DFT results

DFT-r2SCAN run on CaZn3F8 (space group Pm-3m) finished: direction-averaged hole mass mh (harmonic mean) = 2.135 m0
HSE06@PBE run on KO3Cl (space group Pnma) finished: calculated smallest direct gap = 7.256 eV [lab value: KO3Cl (P21/m): band gap 8.0 eV (reflection and photoemission yield spectra)]
DFT-PBEsol run on NaCl-type LaSe finished: a-axis length = 6.020 Å, mass density = 6.634 g cm⁻³, average nearest-neighbor distance ⟨dNN⟩ = 3.010 Å, closest atom–atom distance = 3.010 Å [lab value: a = 6.067 Å (NaCl type (B1), powder, synchrotron x-ray diffraction)]
DFT-PBEsol run on NbSF2 (space group P4/mmm), Sc dopant on a Nb site (Sc_Nb), 1 out of 8 finished: energy of substitution = -3.56 eV
DFT-PBEsol run on ScYO3 (space group C2/m) finished: E_f = -3.59 eV atom⁻¹
DFT-PBE run on B20 NiSi (space group P213), (001) surface, 9.0 Å film finished: calculated Eg = 0.00 eV [lab value: bulk NiSi (Pnma): band gap 0 eV (a metal, no gap)]
DFT-r2SCAN run on ordered BaSi0.5Ge0.5O3 (space group P21) (remark: doubtful: it includes the strain energy of another functional's geometry) finished: mixing energy relative to BaGeO3 and BaSiO3 in the P212121 structure = 3.965 meV per atom
SevenNet-l3i5 (machine-learned potential) run on NbWMo (space group P3m1) finished: E_f = -0.11 eV atom⁻¹